Computed values

We ran DFT-r2SCAN on CaPdGa₂Al in Imm2 and found that its V/N is 19.1 Å³ per atom. When KO2 in P21/c is calculated with DFT-r2SCAN, the V/N is 16.8 Å³ per atom. When KO2 (I4/mmm) is measured, the volume is 18.16 Å³/atom (diffraction). When MnPa₄O₁₀ in I4/m is calculated with DFT-r2SCAN, the V/N is 13.0 Å³ per atom. When Na₃U₂TaN₆ in C2/m is calculated with DFT-r2SCAN, the V/N is 13.9 Å³ per atom. We ran r2SCAN+U on BaCoFeCmO₆ in Cm and found that its V/N is 11.7 Å³ per atom. When RbAgTeCl₆ in P312 is calculated with r2SCAN+rVV10, the V/N is 31.7 Å³ per atom. When HfZr2Zn in P4/mmm is calculated with DFT-r2SCAN, the V/N is 20.8 Å³ per atom. When Ba₂MgZn₄In₃ in P4̄m2 is calculated with DFT-r2SCAN, the V/N is 25.6 Å³ per atom. When La₅AuZn₂ in I4/mcm is calculated with DFT-r2SCAN, the V/N is 29.6 Å³ per atom. We ran DFT-r2SCAN on Sc₃CoSn in P6₃/mmc and found that its V/N is 20.9 Å³ per atom. When La₃Ga₂Si in Pnma is calculated with DFT-r2SCAN, the V/N is 28.0 Å³ per atom. When MoCr₄Ga in F4̄3m is calculated with DFT-r2SCAN, the V/N is 12.6 Å³ per atom. We ran r2SCAN+rVV10 on Pt2S3 in R-3m and found that its V/N is 18.0 Å³ per atom. When Cs₃Sr₂CeSe₆ in C2/m is calculated with r2SCAN+rVV10, the V/N is 35.6 Å³ per atom. We ran DFT-r2SCAN on NiRh₅Zn₆ in Immm and found that its V/N is 13.1 Å³ per atom. We ran DFT-r2SCAN on V₆RhAu in Pm3̄ and found that its V/N is 13.9 Å³ per atom. When MnPd₄Pt₂ in P1 is calculated with DFT-r2SCAN, the V/N is 15.0 Å³ per atom. We ran DFT-r2SCAN on RaSi6N8 in Imm2 and found that its V/N is 12.1 Å³ per atom. We ran DFT-r2SCAN on Ca₂CeThN₄ in P2/m and found that its V/N is 16.3 Å³ per atom. When WFe2Ni in I-4m2 is calculated with DFT-r2SCAN, the V/N is 12.1 Å³ per atom. When Sr2PdCu in P21/m is calculated with DFT-r2SCAN, the V/N is 27.7 Å³ per atom. When LaCu₃Se₃ in P3̄1m is calculated with DFT-r2SCAN, the V/N is 21.2 Å³ per atom. We ran DFT-r2SCAN on Mg₃SnN in Pm3̄m and found that its V/N is 16.6 Å³ per atom. When CdTcO₄I in C2/m is calculated with DFT-r2SCAN, the V/N is 22.9 Å³ per atom.